{"compound": "2H-silver aluminum oxide", "system": "Fe replacing Al (Fe_Al), on 1 of 8 sublattice sites", "measured": "undoped AgAlO2 (Pna21): band gap = 2.95 eV (powder)", "method": "HSE06", "calculated largest energy gap near the Fermi level [eV]": 2.705, "calculated highest occupied to lowest unoccupied eigenvalue gap [eV]": 2.705, "M_tot per cell [μB]": 5, "max. atomic spin moment m_s [μB]": 4.160}
{"compound": "AlCr7VTa3", "space_group": "P3m1, no. 156", "system": "neutral Ta vacancy defect (Va_Ta) (next to 1 Al, 12 Cr and 3 Ta), supercell size: 36 atoms", "method": "PBEsol", "electronic density of states near the Fermi level (within about 0.4 eV) [states/eV per atom]": 0.920}
{"compound": "ordered CdSe0.4Te0.6", "space_group": "Imm2, no. 44", "method": "r2SCAN", "calculated smallest valence-to-conduction band gap at the same k-point [eV]": 0.942}
{"compound": "NiAs-type AlAs", "space_group": "P63/mmc", "method": "r2SCAN", "a-axis lattice constant [Å]": 3.757, "length of lattice vector c [Å]": 5.915}
{"compound": "Mg3RhCu2In3", "system": "(10-10) film, about 13 Å thick (on the ordered crystal's own axes), with Ga for the outermost In", "method": "AM05", "work function [eV]": 3.6}
{"compound": "epsilon-Al8Fe5", "method": "r2SCAN", "electronic density of states near the Fermi level (within about 0.4 eV) [states/eV per atom]": 0.352, "spin polarization near E_F [%]": -36.51, "max. atomic spin moment m_s [μB]": 2.149}
{"compound": "Ir4Ga3Al", "space_group": "P4/mmm", "system": "neutral Al-on-Ga antisite (site 1 of 2), 32-atom cell", "method": "r2SCAN", "electronic density of states near the Fermi level (within about 0.4 eV) [states/eV per atom]": 0.297}
{"compound": "Ni3Co5", "space_group": "Cmmm, no. 65", "system": "Mn replacing Co (Mn_Co) (site 1 of 3), on 1 of 20 sublattice sites", "method": "r2SCAN", "electronic density of states near the Fermi level (within about 0.4 eV) [states/eV per atom]": 0.883, "spin polarization near E_F [%]": -69.25, "M_tot per cell [μB]": 47.12, "max. atomic spin moment m_s [μB]": 3.446}
{"compound": "AgPS(100) surface", "space_group": "Pnma, no. 62", "system": "17.7 Å thick film", "method": "r2SCAN", "ionization potential [eV]": 4.7}
{"compound": "La2YRh4Sb3", "space_group": "P-4m2", "system": "neutral O interstitial, 30-atom cell, from the pure elements", "method": "SevenNet-0 (machine-learned potential)", "energy of formation [eV]": -3.0}
{"compound": "InPtMg", "space_group": "F-43m, no. 216", "method": "PET-OMat-S (machine-learned potential)", "bulk modulus [GPa]": 81}
{"compound": "SnV5(100) surface", "space_group": "Cmmm, no. 65", "system": "4.3 Å thick film", "method": "PBEsol", "surface energy per unit area [J/m^2]": 2.2}
{"compound": "MgMoN2", "space_group": "P63/mmc", "system": "(11-20) surface, 4.3 Å film", "method": "r2SCAN+D3(BJ)", "conduction band minimum below the vacuum level [eV]": 3.8}
{"compound": "SrNiSi2", "space_group": "R3m", "method": "optB86b-vdW", "remark": "doubtful: it includes the strain energy of another functional's geometry", "E_form [eV per atom]": -0.5}
{"compound": "Zn5Co2La", "system": "thin (010)-oriented layer, thickness ≈ 7 Å, indices referred to the ordered cell, Ga substituted for the outermost Zn", "method": "PBEsol", "work function [eV]": 4.1}
{"compound": "LaN2", "space_group": "C2/c", "system": "(010) surface, 6.1 Å film", "method": "PBEsol", "work function [eV]": 2.3}
{"compound": "SnMgGe2O6", "space_group": "R3, no. 146", "system": "two-dimensional crystal, 3-layer", "method": "vdW-DF2", "remark": "doubtful: this method may have relaxed the cell to another structure than the given one", "cleavage energy E_cl [J/m^2]": 0.4}
{"compound": "Pt3Ba8S", "space_group": "R-3m, no. 166", "method": "mBEEF", "electronic density of states near the Fermi level (within about 0.4 eV) [states/eV per atom]": 0.715}
{"compound": "Cr8Rh", "space_group": "I4/mmm", "method": "HISS", "calculated bandgap energy [eV]": 0.0}
{"compound": "dolomite-type CaB2SnO6", "measured": "refractive index = 1.778 (nordenskiöldine, dolomite type, at 589 nm, in the basal plane, natural mineral), size of the birefringence = 0.118 (nordenskioldine)", "method": "PBEsol", "average electronic part of the relative permittivity": 3.355, "long-wavelength refractive index n_∞ averaged over polarisation directions": 1.832, "refractive index difference n_e − n_o": -0.146}
{"compound": "GaHf4AsN2(11-20) surface", "space_group": "P-6m2, no. 187", "system": "4.9 Å thick film", "method": "PBEsol", "work function [eV]": 3.7}
{"compound": "ScCrS3", "space_group": "R-3", "method": "LDA", "calculated largest energy gap near the Fermi level [eV]": 0.463, "calculated highest occupied to lowest unoccupied eigenvalue gap [eV]": 0.463}
{"compound": "GaCr3Mn2S8", "space_group": "R-3m, no. 166", "method": "GAM", "calculated largest energy gap near the Fermi level [eV]": 0.630, "calculated highest occupied to lowest unoccupied eigenvalue gap [eV]": 0.630}
{"compound": "Sr4S3(10-11) surface", "space_group": "R-3m, no. 166", "system": "3.6 Å thick film", "method": "r2SCAN", "electronic density of states near the Fermi level (within about 0.2 eV) [states/eV per atom]": 0.395}
{"compound": "SnIn2Rh2(100) surface", "space_group": "P4/mbm, no. 127", "system": "7.1 Å thick film", "method": "r2SCAN", "work function [eV]": 4.5}
{"compound": "PtCo7", "space_group": "Immm, no. 71", "method": "PBEsol", "volume per atom [Å³ per atom]": 11}
{"compound": "Cu2La2SO3", "space_group": "R-3m, no. 166", "method": "PBEsol0", "onset of the high-absorption region (α ≥ 10/μm) [eV]": 4.546, "reflectance at 589 nm [%]": 13.45, "index of refraction n for 589 nm light": 2.158, "k (589 nm)": 0.000, "index of refraction n for 193 nm light": 2.266, "k (193 nm)": 0.999}
{"compound": "ordered Ga0.5Al0.5Sb(100) surface", "space_group": "Pmn21, no. 31", "system": "13.0 Å thick film", "method": "PET-OMat-S (machine-learned potential)", "surface energy per unit area [J/m^2]": 0.4}
{"compound": "GaAuMg6", "system": "thin (100)-oriented layer, ~7 Å thick ({110} of the parent tetragonal lattice)", "method": "PBEsol", "calculated bandgap energy [eV]": 0.0}
{"compound": "SnCuMgS4", "space_group": "Imma, no. 74", "method": "mBEEF", "electronic density of states near the Fermi level (within about 0.4 eV) [states/eV per atom]": 0.684}
{"compound": "GaZnCu2Te4", "space_group": "I-42m, no. 121", "system": "neutral antisite Cu on the Zn sublattice (Cu_Zn), supercell size: 32 atoms", "method": "r2SCAN", "electronic density of states near the Fermi level (within about 0.4 eV) [states/eV per atom]": 0.465}
{"compound": "HfRu3C", "space_group": "Pm-3m", "method": "optB88-vdW", "electronic density of states near the Fermi level (within about 0.4 eV) [states/eV per atom]": 0.340}